Calculated properties

θ-TaN (P-6m2) by rev-vdW-DF2 => formation energy -1.3 eV per atom [measured: TaN (phase not stated): formation enthalpy -58.2 kcal/mol (298 K)]
beta-PbO₂ (P4₂/mnm, no. 136) by WC => formation energy -0.8 eV per atom [measured: formation enthalpy -277.4 kJ/mol, or -0.9584 eV/atom (plattnerite, 298.15 K)]
PdNiSi4 (P4/mmm) by MACE-MPA-0 (machine-learned potential) => formation energy -0.3 eV per atom
HfNbGe₂ (hafnium niobium germanide) (P4/mmm, no. 123) by DFT (PBEsol) => formation energy -0.4 eV per atom
TiZr₃N₄ (titanium zirconium nitride) (I4/mmm, no. 139) by DFT (PBEsol) => formation energy -1.9 eV per atom
AlB2-type TaB2 (P6/mmm) by MACE-MPA-0 (machine-learned potential) => formation energy -0.7 eV per atom [measured: formation enthalpy -209.2 kJ/mol (hexagonal, 298 K)]
AlB₂N₂P (P3m1, no. 156) by BLYP => formation energy -0.8 eV per atom
Ti₂AlN MAX phase by DFT (PBEsol) => formation energy -1.3 eV per atom
InScN₂ (indium scandium nitride) (P4̄m2, no. 115) by PET-OMat-S (machine-learned potential) => formation energy -0.8 eV per atom
Ag-Cu-Al compound AgCuAl (F4̄3m, no. 216) by PET-OMAD-S (machine-learned potential) => formation energy 0.1 eV per atom
half-Heusler LiInGe by PET-OMAD-S (machine-learned potential) => formation energy -0.3 eV per atom
C15 Laves phase BaRh₂ by DFT (PBEsol) => formation energy -0.1 eV per atom
zinc-blende MgSe (F4̄3m, no. 216) by DFT (PBE) => formation energy -1.3 eV per atom [measured: MgSe (Fm-3m): formation enthalpy -293 kJ/mol (powder, tabulated experimental enthalpy)]
NbZr₂CN₂ (I4mm, no. 107) by DFT (PBEsol) => formation energy -1.4 eV per atom
VMoC (vanadium molybdenum carbide) (I4̄m2, no. 119) by r2SCAN meta-GGA => formation energy -0.3 eV per atom
alpha-GeTe (R3m) by SCAN => formation energy 0.0 eV per atom [measured: formation enthalpy -33.4 kJ/mol (298 K)]
CuBaAs (copper barium arsenide) (P6̄m2, no. 187) by SevenNet-0 (machine-learned potential) => formation energy -0.8 eV per atom
IrSe₂ (iridium selenide) (P4₂/mnm, no. 136) by DFT (PBEsol) => formation energy -0.1 eV per atom
TiTaSi₂ (titanium tantalum silicide) (P4/mmm, no. 123) by DFT (PBEsol) => formation energy -0.3 eV per atom
Ru₂GeTi (P4/mmm, no. 123) by MACE-MPA-0 (machine-learned potential) => formation energy -0.6 eV per atom
CoGa3 (P4/mmm) by DFT (PBEsol) => formation energy -0.1 eV per atom [measured: CoGa3 (P42/mnm): formation enthalpy -117.6 kJ/mol (powder, 298 K, direct synthesis calorimetry)]
CdPbSnSe₃ (cadmium lead tin selenide) (P3m1, no. 156) by DFT (PBEsol) => formation energy -0.5 eV per atom
Hf₂VCN₂ (P3m1, no. 156) by PET-MAD-S 1.6 (machine-learned potential) => formation energy -1.5 eV per atom
CaAl₂Se₄ (calcium aluminum selenide) (I4̄, no. 82) by DFT (PBEsol) => formation energy -1.1 eV per atom
Ca-In compound CaIn₂ (P6₃/mmc, no. 194) by MACE-MPA-0 (machine-learned potential) => formation energy -0.4 eV per atom
HfTa₃C₄ (hafnium tantalum carbide) (P4/mmm, no. 123) by r2SCAN meta-GGA => formation energy -0.8 eV per atom
TiMoGe4 (P4/mmm) by DFT (PBEsol) => formation energy -0.3 eV per atom
LaAu2B2 (I4/mmm) by optB88-vdW => formation energy -0.1 eV per atom
TaVC (tantalum vanadium carbide) (P3m1, no. 156) by r2SCAN meta-GGA => formation energy -0.6 eV per atom
Sc₄S₃N (Pm3̄m, no. 221) by PET-OMAD-S (machine-learned potential) => formation energy -1.9 eV per atom
MgSnN₂ (magnesium tin nitride) (R3̄m, no. 166) by rev-vdW-DF2 (remark: doubtful: it includes the strain energy of another functional's geometry) => formation energy -0.3 eV per atom
NbWC (niobium tungsten carbide) (P4/nmm, no. 129) by revPBE => formation energy -0.4 eV per atom